Calculated properties

DFT (LDA) run on Sc4Co2NiZn (R-3m) (remark: doubtful: it includes the strain energy of another functional's geometry) finished: formation energy per atom = -0.40 eV per atom
optB88-vdW run on ordered Sn0.5Ge0.5P (I-42d) finished: formation energy per atom = 0.15 eV per atom
r2SCAN+D3(BJ)-ATM run on C10H5ClO3 (P-1), at p = 2 GPa finished: atomic volume = 9.7 Å3/atom [experiment: C10H5ClO3 (P-1) at ambient pressure: volume = 10.99 Å³/atom (100 K, diffraction)]
HSEsol run on TiIn7 (Fm-3m) (remark: without LO-TO splitting) finished: ω_max(Γ) = 146 cm⁻¹
DFT-HSE06 run on A15 Nb3Si (Pm-3n) finished: N(E) within ~0.2 eV of E_F = 0.889 states/eV per atom
BEEF-vdW run on MoW3Te8 (P-1) (remark: doubtful: it includes the strain energy of another functional's geometry) finished: formation energy per atom = -0.08 eV per atom
DFT-r2SCAN run on InAu2Bi (P-1) finished: density = 12.38 g cm⁻³, average distance from each atom to its closest neighbor = 2.829 Å
DFT-r2SCAN run on ReCoIn (I4mm), on the lattice of MnCoIn finished: computed bandgap energy = 0.00 eV
DFT-HSE06 run on ordered Ge0.2Sn0.8S1.4Se0.6 (P3m1), keeping the ZrSn4S7Se3 lattice finished: computed direct gap E_g,dir = 1.332 eV
DFT-PBEsol run on FePtNi3 (Cmcm), on the lattice of FeCoNi3 finished: average distance from each atom to its closest neighbor = 2.403 Å, mean distance between the platinum site and the 12 closest atoms = 2.512 Å
r2SCAN0 run on RbCdCl2Br (P4/mmm), uniaxial strain ∥ [001]: +2% finished: computed direct gap E_g,dir = 4.421 eV, strain energy per atom = 1.574 meV/atom, uniaxial normal stress (compression negative) = 0.935 GPa
DFT-HSE06 run on Mg4LaAl3 (P4/mmm), under biaxial strain of -3% in the (100) plane finished: computed bandgap energy = 0.00 eV
DFT-r2SCAN run on ScAgZnAl (F-43m), keeping the ScCuZnAl lattice finished: average distance from each atom to its closest neighbor = 2.705 Å, mean distance between the silver site and the 8 closest atoms = 2.705 Å
rev-vdW-DF2 run on ReMo3S2Se4Te2 (P3m1) finished: density = 7.452 g cm⁻³, average distance from each atom to its closest neighbor = 2.559 Å, lattice constant a = 3.290 Å, unit-cell parameter c = 26.36 Å, mean distance between the rhenium site and the 6 closest atoms = 2.722 Å
RPA@r2SCAN run on WPdNi6 (P4/mmm) finished: formation energy per atom = -0.02 eV per atom
DFT-PBEsol run on CrRh2 (I4/mmm) finished: formation energy per atom = -0.09 eV per atom
PBEsol+DMFT run on Ru2As3N (Pm) finished: computed bandgap energy = 0.00 eV
DFT-r2SCAN run on MnFe2 (Cmcm) finished: formation energy per atom = 0.56 eV per atom
SevenNet-l3i5 (machine-learned potential) run on LiZn2AlSe4 (I-4) finished: formation energy per atom = -0.90 eV per atom
DFT-r2SCAN run on Sc2Hf2O7 (Fd-3m) (remark: doubtful) finished: harmonic mean of the directional hole effective masses = 1.102 m_0
DFT-r2SCAN run on WRh2Al (P4/mmm), under biaxial strain of -2% in the (100) plane finished: atomic volume = 13.5 Å3/atom
DFT (LDA) run on ideal beta-cristobalite silicon(IV) oxide, uniaxial strain ∥ [111]: +1.5% finished: computed bandgap energy = 5.24 eV [experiment: unstrained SiO2 (quartz, P3121): band gap = 9.3 eV (single crystal, 298 K, indirect)]
DFT-r2SCAN run on Al4Ni3Ag (P-4m2) finished: N(E) within ~0.2 eV of E_F = 0.329 states/eV per atom
DFT-PBEsol run on Ag2VGaO4 (C2/m) finished: density = 7.055 g cm⁻³, average distance from each atom to its closest neighbor = 2.015 Å, lattice constant a = 5.106 Å, unit-cell edge length b = 2.938 Å, unit-cell parameter c = 12.56 Å, angle β between the conventional lattice vectors a and c = 90.51 °